Computed values

Crystal & Space group & Method & Average volume per atom [A^3/atom] & measured \\
\hline
ScGaSb$_2$ & Pnma, #62 & r²SCAN+rVV10 & 26.0 & - \\
Fe$_3$TaSe$_5$ & P2$_1$/m, #11 & r²SCAN+rVV10 & 21.3 & - \\
LaSmSiO5 & P21/c & r²SCAN & 14.2 & - \\
CsNdHgTe$_3$ & Cmcm, #63 & r²SCAN+rVV10 & 37.9 & - \\
Mg3BN3 & P63/mmc & r²SCAN & 12.4 & volume 12.46 Å³/atom (diffraction) \\
Y$_2$Pt$_2$Te$_5$ & C2/m, #12 & r²SCAN+rVV10 & 27.2 & - \\
Ca$_2$PdIrF$_8$ & P$\bar{1}$, #2 & HSE & 15.1 & - \\
Ca$_{13}$Zr$_6$O$_{18}$ & R$\bar{3}$, #148 & r²SCAN & 13.5 & - \\
CoNi$_2$Zn$_2$P$_2$S$_2$ & R$\bar{3}$m, #166 & r²SCAN+rVV10 & 15.1 & - \\
YAu$_3$S$_3$ & Pccm, #49 & r²SCAN+rVV10 & 26.3 & - \\
Na$_3$BI$_6$ & C2/m, #12 & r²SCAN & 38.9 & - \\
Cs2CaTe2 & Ibam & r²SCAN & 50.7 & - \\